formula	space group	system	theory	remark	result	measured
TaWCo6	Pmm2	-	PET-OMat-S (machine-learned potential)	-	volume per atom 12 Å³/atom	-
Ni	#166	-	r2SCAN meta-GGA	-	volume per atom 11 Å³/atom	Ni (Fm-3m): volume = 10.94 Å³/atom (293 K, diffraction)
delafossite CuGaO2	R-3m	+1.12% shear strain between [1-100] and [0001]	HSE06 hybrid DFT	doubtful	directional harmonic mean hole mass ⟨1/m_h*⟩⁻¹ 2.324 m0	-
Mn2N	#136	-	r2SCAN meta-GGA	-	formation enthalpy -0.3 eV/atom	-
Ge6Si5C3	#8	at 4 GPa	r2SCAN meta-GGA	-	volume per atom 16 Å³/atom	-
ScYLa2O6	#187	-3% uniaxial strain along [0001]	HSE06 hybrid DFT	-	⟨ε_⊥⟩ 0.598 %	-
In2Ru8Sc5Zr	#10	-	DFT (PBEsol)	without LO-TO splitting	top zone-centre optical mode 285 cm⁻¹	-
CuGdOSe	#129	-	HSE06 hybrid DFT	-	maximum spin magnetic moment on a single atom 6.849 μ_B	-
BaSbAs	#11	-0.5% uniaxial strain along [001]	DFT (PBEsol)	doubtful	DOS within ~0.2 eV of E_F 0.321 states/eV per atom	-
CrTa3Zr2	#166	+1.2% uniaxial strain along [1-100]	WC	-	calculated bandgap energy 0.0 eV	-
SnVTa2Se8	#156	-	HSE06 hybrid DFT	-	calculated bandgap energy 0.0 eV	-
NbTaV2O8	#35	spins alternating (110) planes	r²SCAN+rVV10	doubtful: it includes the strain energy of another functional's geometry	energy difference E − E_FM (reference initialized as FM) 265.8 meV per V atom	-
CH5NSe2	#7	at 4 GPa	HSEsol	-	calculated smallest direct gap 1.611 eV	-
PtRaCl6	#166	+1.5% biaxial strain in the (0001) plane	PET-MAD-S 1.6 (machine-learned potential)	-	volume per atom 28 Å³/atom	-
monoclinic AlNbO4	C2/m	-1.6% uniaxial strain along [010]	r2SCAN meta-GGA	-	directional harmonic mean hole mass ⟨1/m_h*⟩⁻¹ 2.876 m0; strain-induced change in total energy 2.886 meV per atom; longitudinal stress in uniaxial tension (+) or compression (−) -4.756 GPa	-
Ag2LiCl3	#63	-	r2SCAN meta-GGA	-	volume per atom 20 Å³/atom	-
GeBr3	R-3	on the lattice of GeI3	rev-vdW-DF2	-	electron effective mass 1.33 m0	-
NiMgAs	F-43m	-	DFT (PBEsol)	-	density ρ 5.596 g/cm3; average nearest-neighbor distance ⟨d_NN⟩ 2.478 angstrom; unit-cell parameter a 5.723 angstrom; ⟨d_NN⟩ (Mg site, 4-fold coordination) 2.478 angstrom	-
GaFeV2	#40	-	MACE-MPA-0 (machine-learned potential)	-	formation enthalpy -0.2 eV/atom	-
La2Te2HF	P-6m2	-	r2SCAN meta-GGA	-	electron effective mass 0.37 m0	-
NaSbO3	Cmcm	-1% uniaxial strain along [010]	HSE06@PBE	-	calculated smallest direct gap 2.594 eV	unstrained NaSbO3 (ilmenite, R-3): band gap = 3.6 eV
RuPtAgAl	F-43m	-	DFT-LDA	-	volume per atom 14 Å³/atom	-
CsH3Zn2S2O10	#12	-	HLE17	-	calculated bandgap energy 5.5 eV	-
thortveitite-type In2Ge2O7	#12	-	HSE06 hybrid DFT	-	calculated bandgap energy 3.8 eV	band gap = 4.43 eV